Simulation summary

1. Rh3Mn2Li (P4/mmm): DFT-r2SCAN volume 13.2 Å³/atom
2. 6R-CaSi2: mBEEF (remark: doubtful: it includes the strain energy of another functional's geometry) E_f -0.38 eV/atom [experiment: formation enthalpy -0.3918 eV/atom (6-layer polytype, powder, 298 K, Knudsen effusion mass spectrometry and microbalance)]
3. Ni2CaP4(1 0 0) (Fddd), 5.1 Å thin film: HISS (remark: doubtful: it includes the strain energy of another functional's geometry) γ_surf 0.89 J/m2
4. B2 RuV, Sb_V center, substituted fraction x = 1/16: DFT-r2SCAN spin polarisation near the Fermi level 61.93 %, M_tot per cell 12.91 μ_B, largest local spin magnetic moment μ_spin 1.221 μ_B
5. ZrSc3Mg2 (P4/mmm): DFT-PBEsol volume 22.9 Å³/atom
6. ScNiGe (Pnma), (010) surface, 6.1 Å film: DFT (LDA) workfunction 4.19 eV
7. Sc3YSb4 (Cmmm), Ca_Sc center (site 1 of 2), substituted fraction x = 1/12: DFT-r2SCAN substitution energy 0.50 eV
8. Rh3Hf2Y(1 0 1) (P4/mmm), 9.2 Å thin film: DFT-PBEsol γ_surf 2.09 J/m2
9. ordered PbSe0.25Te0.75 (Pmmm), Sb_Pb center (site 2 of 3), substituted fraction x = 1/16: DFT-r2SCAN calculated largest eigenvalue gap in the neighborhood of the Fermi level 0.397 eV, calculated electronic gap between occupied and empty levels 0.000 eV
10. BaSr2Pd (Cmcm), Hf substituting for Sr, 1 in 12: DFT-PBEsol substitution energy 1.54 eV
11. Si2AsNO (P21): LAK E_f -1.11 eV/atom
12. ordered TiCuAl5.5Ga0.5 (C2/m), intermediate defect pair: HISS (remark: doubtful: it includes the strain energy of another functional's geometry) energy change ΔE on forming the pair from isolated defects 0.081 eV
13. ordered Hf2CoNiSi2.5Ge1.5 (Cm): SevenNet-l3i5 (machine-learned potential) volume 15.1 Å³/atom
14. InAg2BSe4 (I-4): SCAN+rVV10 direction-averaged hole mass mh (harmonic mean) 0.654 m0
15. ordered Si0.5Ge0.5S2 (P21): rVV10 bulk modulus 19 GPa
16. WPtVMoSe8 (P2): r2SCAN+rVV10 mean Pt–neighbor distance (6 nearest neighbors) 2.502 Å, mean W–neighbor distance (6 nearest neighbors) 2.555 Å
17. Ni4Sr3Sb4 (I-42m), Sb_Ni⁰ center, pure-element reservoirs, 33-atom supercell: DFT-r2SCAN defect formation enthalpy ΔHf 1.03 eV
18. Ag3In (P63/mmc), (0001) surface, 9.5 Å film: DFT-PBEsol γ_surf 0.86 J/m2
19. NiCoLaAs2(1 0 0) (I-4m2), 6.1 Å thin film: DFT-r2SCAN DOS near EF (about ±0.2 eV) 0.532 states/eV per atom, spin polarisation near the Fermi level 29.77 %, largest local spin magnetic moment μ_spin 1.326 μ_B
20. RuTaSi (P21/m), Ru_Si⁰ center (next to 3 Ru and 6 Ta), pure-element reservoirs, 36-atom supercell: DFT-PBEsol defect formation enthalpy ΔHf 2.62 eV
21. LaCaNaF6 (P3): DFT-PBEsol calculated largest eigenvalue gap in the neighborhood of the Fermi level 6.712 eV, calculated electronic gap between occupied and empty levels 6.712 eV
22. Ti3Te4, thin film exposing the (110) face, approximately 7 Å thick, with S on the outermost Te sites: DFT-HSE06 (remark: doubtful) E_vac − E_CBM 4.35 eV
23. In2S3 (I41md): AK13 calculated largest eigenvalue gap in the neighborhood of the Fermi level 3.267 eV, calculated electronic gap between occupied and empty levels 3.267 eV [experiment: In2S3 (β, I41/amd): band gap 2.0 eV]
24. BiRb3F6 (R3), V_Rb⁰ center (site 3 of 3), pure-element reservoirs, 30-atom supercell: DFT-HSE06 defect formation enthalpy ΔHf 4.71 eV